Compound & Symmetry & System & experiment & Functional & Remark & Result \\
\hline
CoAgCu2 & P2/m & - & - & MACE-MPA-0 (machine-learned potential) & - & bulk modulus B 132 GPa \\
Mn2Cl2BrI & R3m & - & - & GW (G₀W₀@r2SCAN) & - & computed band gap 3.92 eV \\
Hf3Si3N8 & C2 & +0.5% equibiaxial strain in (001) & - & HSE06@PBE & - & computed band gap 3.10 eV \\
La2Hf2O7 & C2/m & - & La2Hf2O7 (pyrochlore, Fd-3m): density = 7.84 g/cm³ & r2SCAN meta-GGA & - & cell length a 7.094 Å; unit cell dimension b 10.09 Å; lattice parameter c 5.616 Å; calculated density 6.283 g/cm³; average nearest-neighbor distance 2.040 Å; conventional unit cell angle β 100.8 degrees \\
HfSn4S4Se6 & P3m1 & - & - & rSCAN & - & electron band mass 0.45 m_0 \\
TiV3Si2C6 & P3m1 & - & - & HSE06 hybrid DFT & doubtful: the average over energy may be far from the value at the Fermi level itself, and can even change the other way & density of states within about 0.4 eV of the Fermi energy 0.214 states/eV per atom \\
NiGeS2 & P4/nmm & - & - & HSE06 hybrid DFT & doubtful: it includes the strain energy of another functional's geometry & E_form -0.15 eV atom⁻¹ \\
Sb4SSe5 & C2/m & -1.2% biaxial strain in the (001) plane & - & HSE06 hybrid DFT & - & computed band gap 0.00 eV \\
FeNiAl2 & P4/mmm & - & - & EAM (force field) & - & cell volume per atom 13.3 Å³ per atom \\
LiAgIn2Se4 & I-4 & - & - & r2SCAN meta-GGA & - & directionally averaged hole effective mass (harmonic mean) 0.452 m_0; G_H 14.23 GPa; Hill-averaged Young's modulus 38.24 GPa; c11 51.14 GPa; c12 33.65 GPa \\
Sc5SeS4 & Immm & -1.5% uniaxial strain along [100] & - & r2SCAN meta-GGA & - & density of states within about 0.2 eV of the Fermi energy 0.544 states/eV per atom; strain energy E_s 1.464 meV per atom; σ_uniaxial (tensile > 0) -1.694 GPa \\
FeOI & P2/c & - & - & rVV10 & - & G_H 21.80 GPa; Hill-averaged Young's modulus 55.84 GPa; maximum local spin moment 3.426 μ_B; polycrystalline Poisson's ratio ν (Hill average) 0.281 \\
MnCo4Pt & P2/m & +4.5% uniaxial deformation along [100] & - & r2SCAN meta-GGA & - & density of states within about 0.2 eV of the Fermi energy 0.693 states/eV per atom; DOS spin polarization near E_F -55.00 %; maximum local spin moment 3.586 μ_B \\
Pd2CuSn4 & R-3m & +2% equibiaxial strain in (11-20) & - & GAM & - & cell volume per atom 22.8 Å³ per atom \\
C11H20N2Se3 & P1 & - & - & rVV10 & - & computed E_g (direct) 1.692 eV \\
HfTaV2O6 & R3 & 5 GPa & - & r2SCAN meta-GGA & - & cell length a 5.120 Å; lattice parameter c 14.61 Å; calculated density 8.369 g/cm³; average nearest-neighbor distance 2.033 Å; min. V–1NN distance 2.064 Å; maximum distance from V to its first-shell neighbors 2.121 Å \\
Se & P42/mnm & at 4 GPa & - & r2SCAN+D3(BJ) & - & density of states within about 0.2 eV of the Fermi energy 0.655 states/eV per atom; avg. Fermi velocity v_F 6.064 10⁵ m/s \\
NbIr2Co & Ama2 & - & - & PET-OMat-S (machine-learned potential) & - & cell volume per atom 14.3 Å³ per atom \\
L12 Ni3Al & - & +1.6% uniaxial deformation along [111] & unstrained Ni3Al (cubic Cu3Au type (L1_2), Pm-3m): ordered moment = 0.075 μB (for Ni, magnetisation) & r2SCAN meta-GGA & - & density of states within about 0.2 eV of the Fermi energy 0.586 states/eV per atom; avg. Fermi velocity v_F 3.118 10⁵ m/s; DOS spin polarization near E_F -64.62 %; maximum local spin moment 0.329 μ_B \\
Hf2Te3OCl4 & Cm & - & - & evGW0@r2SCAN & - & computed band gap 2.50 eV \\
C22H24S2 & P-1 & 2 GPa & - & rVV10 & - & electron band mass 4.38 m_0 \\
Sb4S2Se3Te & Pm & - & - & PET-OMAD-S+D3(BJ) (machine-learned potential) & - & lowest optical-branch frequency at the BZ center (negative for an imaginary mode) 34.71 1/cm \\
ordered Hf0.75Zr0.25O2 & Amm2 & +3% equibiaxial strain in (001) & - & r2SCAN meta-GGA & - & cell volume per atom 11.7 Å³ per atom \\
CuCrO2 & P63/mmc & -1.5% biaxial strain in the (0001) plane & - & TM & - & net magnetization 0.75 μB per atom \\